Simulation summary

At the SevenNet-0 (machine-learned potential) level, rock-salt SnSe (Fm-3m) shows a Hill shear modulus of 19.45 GPa, a Hill Young's modulus E_H of 51.36 GPa, a C11 of 112.7 GPa, a C12 of 15.01 GPa, a C44 of 9.32 GPa and a Poisson's ratio (Hill) of 0.320. As measured, SnSe (Pnma) has a shear modulus of 9.7 GPa (ultrasonic pulse echo). As measured, SnSe (α, Pnma) has a Young's modulus of 39 GPa and a Poisson's ratio of 0.22.
According to PBEsol, SnAu2Ag (Pmm2) (+2.4% uniaxial strain along [010]) has a near-Fermi-level density of states (DOS, window half-width ≈ 0.2 eV) of 0.288 states/eV per atom.
According to HSE06@PBE, Ca2Mg4AsBi3 (Cm) has a calculated E_g of 1.01 eV.
At the PBE+D3(BJ) level, Sb2SSeI2 (P21/m) (-0.8% uniaxial strain along [001]) shows an a-axis lattice constant of 8.546 Å, a unit cell dimension b of 4.091 Å, a unit cell dimension c of 10.18 Å, a density of 5.678 g/cm^3, a mean nearest-neighbour distance of 2.763 Å and a shortest S nearest-neighbour distance of 2.511 Å.
At the HSE06@PBE level, AgH4YO4 (P2/m) shows a calculated minimum direct band gap of 3.446 eV.
According to HSE06@PBE, InTlSeTe (Ima2) (+2% biaxial strain in the (010) plane, other dimensions held) has a calculated E_g of 0.91 eV.
According to LDA, Ti4CN3 (C2/m) has a near-Fermi-level density of states (DOS, window half-width ≈ 0.2 eV) of 0.381 states/eV per atom.
At the PBE level, ordered In0.75Ga0.25P (R3m) (-1% uniaxial strain along [0001]) shows a total energy per atom referenced to zero strain of 0.964 meV per atom and a σ (uniaxial, tension positive) of -1.158 GPa.
At the MACE-MPA-0 (machine-learned potential) level, Ir6MoSi6 (P6/mmm) (remark: without LO-TO splitting) shows a highest phonon wavenumber at q = 0 (without LO–TO splitting) of 482 cm-1.
At the MACE-MPA-0 (machine-learned potential) level, MnCuS2 (R-3m) shows a Hill shear modulus of 31.61 GPa, a Hill Young's modulus E_H of 81.21 GPa, a C11 of 80.62 GPa, a C12 of 20.96 GPa, a C13 of 49.07 GPa and a C33 of 274.5 GPa.
According to PBE, ordered Si0.5Ge2.5N4 (Pm) has a calculated minimum direct band gap of 2.269 eV.
At the LDA level, L10 NiFe (-3% uniaxial strain along [110]) shows a net magnetic moment μ of 1.46 μB per atom. Measurements on unstrained NiFe (alloy, Fm-3m) find a saturation moment per atom of 1.64 μB (magnetic induction).